compound  symmetry  system  lab value  method  remark  computed band gap [eV]
SnGeSi2O8  Immm  -  -  LAK  -  3.44
WS2  #166  -  WS2 (2H, P63/mmc): band gap = 1.35 eV (single crystal, 300 K, indirect, optical absorption)  AM05  -  0.00
GaAlPAs  #160  +1% biaxial (11-20) strain at constant perpendicular cell length  -  HSE06@PBE  -  1.90
Zn2PI  P3m1  -  -  HSE06@PBE  -  1.73
SnSSe  -  isolated sheet, εxx = +2.4%, other strain components zero, x ∥ shortest lattice vector  -  PBEsol+SOC  -  0.80
Al3InN4  #8  -  -  HSE06@PBE  -  3.50
PbZnSe2  #156  pressure: 2 GPa  -  PBE0@PBE  -  1.66
CoZnTe2  P-4m2  -1.5% biaxial strain in the (001) plane  -  B3LYP  doubtful: the step to a band edge, which was taken from another method's bands, may not hold here  2.06
InTeI  -  isolated sheet, uniaxial strain εxx = +0.75%, x ∥ shortest lattice vector  -  RPBE  -  1.90
CdZnTe2  #156  -  -  r²SCAN0  -  2.49
matlockite-type BaFBr  #129  uniaxial strain ∥ [110]: +1.2%  unstrained BaFBr (P4/nmm): band gap = 8.3 eV (excitation spectrum threshold)  GGA-PBE  -  4.83
WTe2  Pmn21  -2% uniaxial strain along [010]  WTe2 (1T' monolayer, Pmn21): band gap = 0.06 eV (monolayer, film, doped, ARPES)  vdW-DF-C09  -  0.00
GeSc2Te4  R3m  -  -  DFT-LDA  -  0.00
Cu3V2Sb4  #194  -2.25% uniaxial deformation along [1-100], cell otherwise fixed  -  RPBE  -  0.00
Na2SrSnO4  #187  uniaxial strain ∥ [0001]: +0.8%  -  HSE06@PBE  -  1.73
BiAsO4  #82  pressure: 0.5 GPa  -  HSE  -  4.61